At the PET-MAD-S 1.6 (machine-learned potential) level, ordered Ta0.5Nb0.5N [P3m1] (-1% axial strain in the [11-20] direction) shows a volume of 10.6 Å³ per atom.
According to DFT (PBEsol), Cu2O [Pn-3m] has a calculated smallest direct gap of 0.550 eV. In experiments on Cu2O (Pn-3m), the band gap is 2.17 eV (cuprite, single crystal, 1.2 K, optical absorption).
At the DFT-LDA level, MnSiN2 [Pna2_1] ((010) biaxial strain, ε = +1%) shows a calculated band gap of 1.20 eV. When unstrained MnSiN2 (Pna21) is measured, the band gap is 3.5 eV (powder, diffuse reflectance).
According to MACE-MPA-0 (machine-learned potential), HfMoN2 [P-3m1] has a volume of 11.3 Å³ per atom.
At the MACE-MPA-0 (machine-learned potential) level, ordered Mo0.25W0.75 [Fm-3m] shows a volume of 15.9 Å³ per atom.
At the DFT (PBEsol) level, Ta2N3 [P-3m1] shows a volume of 10.2 Å³ per atom.
At the DFT (PBEsol) level, Cd7SeSTe5 [Cm] (remark: doubtful: it includes the strain energy of another functional's geometry) shows a formation energy of -0.42 eV per atom.
According to optB88-vdW, MnFeCoGa [F-43m] has a magnetic moment of 0.76 μB per atom. In experiments on it, the saturation moment per atom is 0.8025 μB (5 K, SQUID magnetometry).
At the PW91 level, ordered Ga0.75Al0.25P [Amm2] ((001) biaxial strain, ε = -2%) shows a hole mass (harmonic mean over directions) of 0.231 m_e, an energy relative to the unstrained cell of 7.104 meV/atom and a mean in-plane stress, positive in tension of -2.770 GPa.
At the DFT (PBEsol) level, CoAl [P2_13] shows a volume of 11.7 Å³ per atom.
According to PBE+D3(BJ), 4H-SiC (at p = 5 GPa) has a calculated band gap of 2.22 eV. In experiments on SiC (4H, P63mc) at ambient pressure, the band gap is 3.2 eV (300 K).
According to DFT-LDA, 2H-TaS2 [P6_3/mmc] has a volume of 18.4 Å³ per atom. As measured, it has a volume of 19.18 Å³/atom (diffraction).